Simulation summary

As measured, Y2Ti2O5S2 (Ruddlesden-Popper type layered perovskite, tetragonal, I4/mmm) at ambient pressure has a band gap of 1.9 eV (powder, UV-vis diffuse reflectance spectroscopy). At the HSEsol level, Y₂Ti₂O₅S₂ (I4/mmm) (at 8 GPa) shows a theoretical smallest direct gap of 1.755 eV.